Calculated properties

| Compound | Space group | System | Method | Remark | Result | experiment |
|---|---|---|---|---|---|---|
| H2MnO2 | C2/m | Cu_Mn, sublattice concentration 1/6 | rev-vdW-DF2 | - | a-axis lattice constant 5.675 Å; b 3.308 Å; unit-cell parameter c 4.611 Å; ⟨dNN⟩ (dopant site, 6-fold coordination) 2.202 Å; per-atom volume change ΔV/V0 -1.447 % | - |
| HfVS4 | P2/m | two-dimensional crystal, 1 layer thick | optB88-vdW | - | net spin moment 0.17 μB per atom | - |
| zinc-blende boron phosphide | F-43m | - | PET-MAD-S 1.6+D3(BJ) (machine-learned potential) | - | V/N 11.6 Å^3/atom | volume = 11.68 Å³/atom (diffraction) |
| gold(I) bromide | P4_2/ncm | - | r2SCAN+D3(BJ) | - | hole conductivity effective mass (directional harmonic mean) 0.696 m₀ | - |
| ScZnAlO4(11-20) surface | R3m | t_film = 8.1 Å | DFT (PBEsol) | - | E_vac − E_VBM 4.96 eV | - |
| 2H-gallium phosphide(11-20) surface | - | t_film = 9.6 Å | DFT (PBE) | doubtful: it includes the strain energy of another functional's geometry | surface formation energy 0.69 J m-2 | GaP (F-43m): surface energy = 0.94 J/m² ((110) face, fracture energy, fracture experiments) |
| Be2YTaSi2 | P-3m1 | - | vdW-DF | - | DOS near EF (about ±0.4 eV) 0.218 states/eV per atom | - |
| TaMoS2Se2 | P-6m2 | W_Mo, sublattice concentration 1/4 | PBE+D3(BJ) | - | DOS near EF (about ±0.4 eV) 0.365 states/eV per atom | - |
| KNi2In9 | P6/mmm | - | MACE-MPA-0 (machine-learned potential) | - | E_f -0.13 eV atom⁻¹ | - |
| Ga3As2Sb(11-20) surface | P3m1 | t_film = 6.2 Å | DFT (PBEsol) | - | E_vac − E_CBM 4.78 eV | - |
| rhombohedral lanthanum aluminate(11-20) surface | R-3c | t_film = 10.7 Å | PBE+D3(BJ) | - | E_vac − E_CBM 2.41 eV | - |
| Sn4Pt4S8Te3Se5 | Cm | - | PBE+D3(BJ) | - | DOS near EF (about ±0.4 eV) 0.226 states/eV per atom; alloy formation enthalpy from the P3m1 parent compounds SnPtS2Se2 and SnPtS2Te2 17.78 meV/atom | - |
| MnFe2Ni3(1 1 0) surface | Pmmm | t_film = 6.1 Å | DFT (PBEsol) | - | nearest-neighbor distance averaged over all atoms 2.424 Å; extent of the slab's atomic coordinates along the surface normal 4.459 Å; closest atom–atom distance 2.379 Å | - |
| Y5Ru2(0 0 1) surface | C2/c | t_film = 10.7 Å | DFT (PBEsol) | - | E_vac − EF 3.33 eV | - |
| WS2 | - | neutral S vacancy in a sheet, 36-atom cell | DFT (PBEsol) | - | E_vac − E_VBM 5.77 eV | - |
| M'-YTaO4 | P2/c | F substituting for O (4-fold site), 1 in 16 | HSE06@PBE | - | calculated widest gap in the density of states around EF 4.769 eV; calculated highest occupied to lowest unoccupied eigenvalue gap 1.028 eV; total magnetization of the cell 1 μ_B; largest atomic spin magnetic moment 0.528 μ_B | YTaO4 (P2/c): optical gap = 5.1 eV (at an unstated temperature, from absorption and luminescence, on a powder) |
| HfZrN2Cl2 | - | neutral V_N (next to 3 Hf and 1 Zr) in a sheet, 24 atoms per supercell, pure elements as reference | SevenNet-0 (machine-learned potential) | - | energy of formation 3.70 eV | - |
| HfTiGa2As2 | C2 | Nb substituting for Ti, 1 in 6 | PET-OMAD-S (machine-learned potential) | - | substitutional energy 0.18 eV | - |
| gallium phosphate(1 1 0) surface | C222_1 | t_film = 4.8 Å | DFT (PBE) | - | E_vac − E_CBM 3.50 eV | - |
| rock-salt NaF | Fm-3m | - | DFT (PBE) | doubtful: it includes the strain energy of another functional's geometry | E_f -2.69 eV atom⁻¹ | formation enthalpy = -135.94 kcal/mol (298 K) |
| ordered GaSe0.5S0.5 | - | neutral V_Ga (next to 1 Ga and 3 Se) in a sheet, 36 atoms/cell | HSE06+D3(BJ) | - | calculated widest gap in the density of states around EF 1.869 eV; calculated highest occupied to lowest unoccupied eigenvalue gap 0.574 eV; total magnetization of the cell 1 μ_B; largest atomic spin magnetic moment 0.260 μ_B | - |
| ordered Sn0.5Si0.5O2(1 0 0) surface | P-42_1m | t_film = 6.8 Å | DFT (PBE) | - | surface formation energy 0.78 J m-2 | - |
| InGa2SbAs2(11-20) surface | P3m1 | t_film = 4.3 Å | AM05 | - | E_vac − E_CBM 3.55 eV | - |
| In3Ga4P5As2 | Cm | S substituting for As (next to 3 Ga and 1 In), 1 in 4 | DFT (PBE) | doubtful | substitutional energy 0.21 eV | - |
| PdPt2Ni12 | C2/m | - | MACE-MPA-0 (machine-learned potential) | - | Voigt–Reuss–Hill shear modulus 89.49 GPa; VRH Young's modulus 235.2 GPa; maximum phonon frequency at Γ (simulation cell) 268.8 cm⁻¹; alloy formation enthalpy from the R-3m parent compounds PdNi4 and PtNi4 -2.100 meV/atom; Poisson's ratio (Voigt–Reuss–Hill average) 0.314; longitudinal sound velocity vl (polycrystalline) 5.481 km s⁻¹ | - |
| defect chalcopyrite zinc indium selenide | - | Cd_In (site 1 of 2), sublattice concentration 1/10 | DFT (PBEsol) | - | substitutional energy 1.01 eV | - |
| GeAsSe | Pnna | - | SevenNet-0+D3(BJ) (machine-learned potential) | doubtful: it relaxed to a cell whose proportions differ from the given one's by over 8% | E_f -0.17 eV atom⁻¹ | - |
| LuSF | R-3m | Zr_Lu (next to 6 S), 12.5% Zr substitution | RPBE | doubtful: the moment doesn't fit the electron count, so bands are partly filled on this k-mesh | total magnetization of the cell 0.780 μ_B; largest atomic spin magnetic moment 0.323 μ_B | - |
| ordered In0.5Ga0.5S | R3m | two-dimensional crystal, 3L | HSE06@PBE | - | calculated Eg^dir 1.933 eV | - |
| Sn4Ge3 | C2/m | (001) surface, 18.5 Å film | DFT-LDA | - | E_vac − EF 4.41 eV | - |
| CuSnO2 | P4/nmm | Li_Cu, 12.5% Li substitution | DFT (PBEsol) | - | DOS near EF (about ±0.4 eV) 0.314 states/eV per atom | - |
| WMoSe4 | P-6m2 | under -1.6% of biaxial strain in the (0001) plane | PBE+D3(BJ) | - | a-axis lattice constant 3.227 Å; unit-cell parameter c 12.84 Å | - |